Compound; Symmetry; System; Method; Remark; Result; measured
TaIr; P4/mmm; +1.5% uniaxial strain along [100]; mBEEF; -; volume 15.4 Å³/atom; unstrained TaIr (Pmma): volume 15.47 Å³/atom (diffraction)
Li4AgCl5; R3m; -2% strain applied along the [1-100] axis; r²SCAN+D4; -; "energy relative to the unstrained cell 0.508 meV/atom; uniaxial stress, positive in tension -0.368 GPa"; -
NiPtAl2; P4/mmm; -; LAK; -; formation energy -0.79 eV/atom; -
L12 LaSn3; Pm-3m; -; DFT-r2SCAN; doubtful; density of states within about 0.2 eV of the Fermi level 0.565 states/eV per atom; -